DFT results

1. Ta2CrRu (P4/mmm): OFR2 density of states within about 0.2 eV of the Fermi level 0.330 states/eV per atom, mean Fermi velocity 3.997 10⁵ m/s
2. ordered SnS0.5Se1.5 (P3m1), using the Mo2SSe3 cell parameters: HSE06+D3(BJ) calculated band gap 0.00 eV
3. C6H8O4 (P1), at 3 GPa: r²SCAN+D3(BJ) (remark: doubtful: the cell's symmetry or starting geometry may have kept it from a lower structure) volume 7.6 Å³ per atom; vs measured: C6H8O4 (P1) at ambient pressure: volume = 9.21 Å³/atom (293 K, diffraction)
4. AgAlS2 (Pna21), +3% axial strain in the [001] direction: DFT (PBEsol) calculated smallest direct gap 1.839 eV; vs measured: AgAlS2 (I-42d): band gap = 3.19 eV (the energy of the direct band-edge exciton, at 300 K, by thermoreflectance spectroscopy, on a single crystal)
5. Nb6FePd (Pm-3): DFT (r2SCAN) density of states within about 0.2 eV of the Fermi level 0.721 states/eV per atom, shear modulus (Hill average) 83.81 GPa, Young's modulus (Hill average) 221.0 GPa, elastic constant C11 383.9 GPa, elastic constant C12 112.8 GPa, elastic constant C44 60.13 GPa
6. Ag3InAl2Se6 (I-4), at 2 GPa: DFT (PBEsol) electron effective mass 0.09 electron masses
7. Cd3Hg2Se5 (Imm2): Stillinger-Weber (force field) volume 27.9 Å³ per atom
8. PtPdSi4 (R-3m): SCAN+rVV10 formation energy -0.41 eV per atom